Simulation summary

At the r²SCAN level, ScNb3O6 [P6_322, no. 182] (temperature: 300) shows a lattice thermal conductivity in its best direction at 300 K by the Boltzmann equation in r2SCAN of 33.37 W/(m K), a mean lattice thermal conductivity with one isotope of each element at 300 K by the Boltzmann equation in r2SCAN of 26.15 W/(m K), a share of the heat-carrying phonons' scattering that is by four-phonon collisions at 300 K by the Boltzmann equation in r2SCAN of 2.2 %, a free path beyond which half of the heat is carried at 300 K by the Boltzmann equation in r2SCAN of 67.4 nm, a lattice thermal conductivity along a at 300 K by the Boltzmann equation in r2SCAN of 33.37 W/(m K) and a lattice thermal conductivity along b at 300 K by the Boltzmann equation in r2SCAN of 33.37 W/(m K).
According to r2SCAN, of the electrons alone, at long wavelengths, HBO2 [Pna2_1, no. 33] has a birefringence of 0.029 and a refractive index of 1.658. In experiments on HBO2 (P-43n), the refractive index is 1.618 (at 589 nm).
At the r2SCAN, for the best-conducting or the mean polarisation level, Na7As [P4/mmm, no. 123] shows an energy of the lowest plasmon for the best-conducting or the mean polarisation of 8.48 eV.
According to r2SCANh, Ga3AlGeTe4 [P1, no. 1] has a volume of 29.3 Å³/atom.
At the r²SCAN level, Cu5Si3 [Pbam] shows a volume of 12.1 Å³/atom.
At the r²SCAN level, RhSbSe [Pmn21] shows a calculated band gap of 0.00 eV.
According to the Boltzmann equation for a metal (on r2SCAN's electron-phonon coupling, with PBEsol's spin-orbit correction), Hf8ReOs7 [Pm-3m, no. 221] (spin-orbit: if heavy) has a phonon-limited resistivity at 300 K in r2SCAN, with any correction for spin-orbit coupling of 3.72 μΩ cm, a phonon-limited resistivity at 300 K along the best direction in r2SCAN, with any correction for spin-orbit coupling of 3.72 μΩ cm, a ratio of the highest to the lowest resistivity by direction in r2SCAN, with any correction for spin-orbit coupling of 1.00, a mean free path of electrons at 300 K in r2SCAN, with any correction for spin-orbit coupling of 73.5 nm, a Drude lifetime of the electrons at 300 K of 79.2 fs and a resistivity at 300 K of a square wire 8 nm wide in r2SCAN, with any correction for spin-orbit coupling of 34.4 μΩ cm.
According to r²SCAN, Ge2As2S7 [Fdd2, no. 43] has a volume of 35.4 Å³/atom.
According to GGA-PBEsol, the (10-14) facet of SrCu2Ga [R-3m, no. 166] has a work function of 3.24 eV.
According to r²SCAN, HfSiAs [P4/nmm] has a net moment of 0.00 μB/atom.
According to r2SCAN+rVV10, Cu2TiSe3 [C222, no. 21] has an energy of formation of -0.72 eV/atom.
At the r²SCAN level, MoO3 [P-1, no. 2] shows a net moment of 0.00 μB/atom.
According to r²SCAN, calcite-type ScBO3 [R-3c, no. 167] has a density of 3.44 g/cm³, an energy above competing phases of -18 meV/atom and a cohesive energy of 7.02 eV/atom. As measured, it has a density of 3.45 g/cm³ (calcite type).
At the r2SCAN+U level, Ba2Cu3O5 [Cmmm, no. 65] shows a bulk modulus of 105 GPa.
At the r2SCAN+rVV10 level, GePo [P2_13, no. 198] shows a volume of 29.4 Å³/atom.
According to r2SCANh, Sr2LaGaV2O9 [C2] has a calculated least direct gap of 1.46 eV, a density of 6.06 g/cm³ and an energy above competing phases of 32 meV/atom.